Calculated properties

Q: What does DFT (LDA) give for InHOSe (P21/m) (remark: doubtful: it includes the strain energy of another functional's geometry)?
A: The formation energy is -1.09 eV per atom.

Q: What does DFT-PBEsol give for IrNiGeSi (Pmn21)?
A: The volume is 13.8 Å³ per atom.

Task: estimate the DFT-r2SCAN result for TiSiC2 (P-4m2) (uniaxially strained by +2% along [001]).
Answer: lattice constant a 3.162 Å, lattice constant c 9.444 Å, density 3.516 g/cm³, mean distance to the nearest neighbour 1.951 Å, shortest distance from C to its first shell of neighbours 1.906 Å and longest distance from C to its first shell of neighbours 2.047 Å

Task: estimate the SevenNet-l3i5 (machine-learned potential) result for YMoGe (P4/nmm).
Answer: volume 20.3 Å³ per atom

Task: estimate the DFT-PBEsol result for Sr2HfS4 (I4/mmm) (same cell size and shape as Ba2HfS4).
Answer: lowest optical phonon at the zone centre (negative if imaginary) -51.46 cm⁻¹

Task: estimate the DFT-r2SCAN result for LiZn2ScSe4 (I-42m) (at 1 GPa).
Answer: lattice constant a 5.709 Å, lattice constant c 11.71 Å, density 4.340 g/cm³, mean distance to the nearest neighbour 2.475 Å, shortest distance from Li to its first shell of neighbours 2.503 Å and longest distance from Li to its first shell of neighbours 2.503 Å

Task: estimate the DFT-HSE06 result for LaScGa2 (P4/mmm) (+0.5% uniaxial strain along [001]).
Answer: volume 22.6 Å³ per atom

Q: What does WC give for CoPdNi4 (P3m1) (uniaxially strained by +2.4% along [11-20])?
A: The net magnetic moment is 0.76 μB per atom.

Task: estimate the DFT-PBEsol result for RbNaTe (P4/nmm).
Answer: mean electron effective mass 0.21 electron masses

Q: What does PBEsol+U give for MgCdPbZnSe4 (I-4)?
A: The mean electron effective mass is 0.41 electron masses.

Task: estimate the AM05 result for TaNiSi (F-43m) (at 20 GPa).
Answer: density of states within about 0.2 eV of the Fermi level 0.678 states/eV per atom and mean Fermi velocity 4.121 10⁵ m/s

Q: What does DFT-HSE06 give for MoPt2S6 (C2/m) (remark: doubtful: it includes the strain energy of another functional's geometry)?
A: The formation energy is -0.43 eV per atom.

Task: estimate the DFT-r2SCAN result for FePtNi (I4mm).
Answer: longitudinal speed of sound in a polycrystal 4.845 km/s, transverse speed of sound in a polycrystal 2.367 km/s and elastic Debye temperature 338.5 K

Task: estimate the PBEsol+D3(BJ) result for Sr4MgO5 (I4/mmm).
Answer: hole mass (harmonic mean over directions) 0.913 m_e

Task: estimate the SCAN result for Al4N3As (Pmm2) (remark: doubtful: it includes the strain energy of another functional's geometry).
Answer: formation energy -1.14 eV per atom

Task: estimate the MS0 result for Co8B3C (P422) (remark: doubtful).
Answer: volume 8.5 Å³ per atom

Q: What does DFT-r2SCAN give for Mg2CdZnTe4 (I-42m)?
A: The formation energy is -0.80 eV per atom.

Q: What does DFT-HSE06 give for GaAsSSe3 (P1)?
A: The volume is 27.6 Å³ per atom.

Q: What does DFT-r2SCAN give for BaHfRhP2 (F222)?
A: The lattice constant a is 5.711 Å, the lattice constant b is 5.712 Å, the lattice constant c is 13.57 Å, the density is 7.214 g/cm³, the mean distance to the nearest neighbour is 2.704 Å and the mean distance from Hf to its 4 nearest neighbours is 2.526 Å.

Task: estimate the DFT-HSE06 result for chalcopyrite BeGeN2 (+0.8% (001) biaxial strain).
Answer: calculated smallest direct gap 4.469 eV
Experimentally, unstrained BeGeN2 (Pmc21) has a band gap of 4.9 eV (powder, diffuse reflectance).

Q: What does optB88-vdW give for PdAl2 (Fm-3m) (+1.2% biaxial strain in the (001) plane)?
A: The volume is 18.2 Å³ per atom.

Task: estimate the DFT-r2SCAN result for Mg2NbPb (C2/m).
Answer: volume 20.4 Å³ per atom

Q: What does DFT-HSE06 give for In4GaAs4Sb (R3m)?
A: The volume is 28.7 Å³ per atom.

Q: What does DFT-r2SCAN give for Lu3GaC2F4 (Cm)?
A: The mean distance to the nearest neighbour is 2.151 Å, the lattice constant b is 3.422 Å, the lattice constant c is 5.968 Å and the mean distance from the Ga site to its 6 nearest neighbours is 2.389 Å.